compound	space group	system	theory	remark	result	lab value
CdCoO2	P-4m2, tetragonal	+1% uniaxial strain parallel to [110]	PBEsol	-	average transverse strain -0.468 %	-
SrFeCO2	P4/mmm, tetragonal	-3% uniaxial strain parallel to [001]	PW91+U	-	average volume per atom 12.2 Å^3/atom	-
sodium thiophosphate	P-42_1c, tetragonal	under 1.5 GPa pressure	LDA	-	average volume per atom 18.8 Å^3/atom	Na3PS4 (P-421c) at ambient pressure: volume 21.44 Å³/atom (300 K, diffraction)
In2AlP2As	P3m1, trigonal	biaxially strained by +3% in the (0001) plane	r2SCAN	-	electron effective mass 0.07 m_0	-
AlB2-type yttrium diboride	P6/mmm, hexagonal	-	WC	-	mean density of states in a window of roughly ±0.2 eV centred on E_F 0.330 states/eV per atom; average electron speed at the Fermi level 6.008 10⁵ m/s	-
Nb3Sn	P63/mmc	-	PW91	-	mean density of states in a window of roughly ±0.2 eV centred on E_F 1.204 states/eV per atom	-
Ni2RuGe	Fm-3m	-	PW91	doubtful	degree of spin polarisation around E_F -12.48 %; largest local spin magnetic moment μ_spin 0.227 Bohr magnetons	-
Al4C2Ge	R3m, rhombohedral	under 3 GPa pressure	PBE	doubtful: the k-mesh, or the interpolation on it, may be too coarse	a 3.198 Å; lattice parameter c 33.77 Å; minimum first-shell distance around Al 1.875 Å; longest Al–neighbour distance in the first coordination sphere 2.367 Å	-
NaSb	P21/c	-2.4% biaxial strain in the (100) plane	r2SCAN	-	longest Na–neighbour distance in the first coordination sphere 3.646 Å; lattice strain Δd/d_0 of the (100) planes 1.528 %	-
PdCoNi6	R-3m	-	PBEsol	-	mean density of states in a window of roughly ±0.2 eV centred on E_F 1.562 states/eV per atom; degree of spin polarisation around E_F -68.05 %; largest local spin magnetic moment μ_spin 1.881 Bohr magnetons	-
gallium(III) arsenide	-	under +1.5% shear between [110] and [001]	GW (G0W0 from PBE)	-	computed VBM–CBM gap 0.93 eV	unstrained GaAs (sphalerite, F-43m): band gap 1.43 eV (at Γ)
Li2TlPb	Fm-3m	on the lattice of Li2CdPb	PBEsol	-	incompressibility 55 GPa	-
BiInGa2O6	R-3, rhombohedral	ordered, space group R-3, 0% unlike pairs	SevenNet-l3i5 (machine-learned potential)	-	E − E(R3 ordering) -23.21 meV atom⁻¹	-
CaPbTi2O6	Pmm2, orthorhombic	-	PBEsol	doubtful	electron effective mass 0.84 m_0	-
Ba2SrTi3O9	Pm	+2.4% biaxial strain in the (001) plane, other dimensions held	B3LYP	-	computed min. direct gap 4.357 eV	-
ZrTiSe4	P2/m	-1% biaxial strain in the (100) plane	PBE+D3(BJ)	-	a 5.955 Å; b 3.577 Å; lattice parameter c 6.202 Å; volumetric mass density 5.718 g/cm^3; mean NN distance 2.579 Å; minimum first-shell distance around Se 2.563 Å	-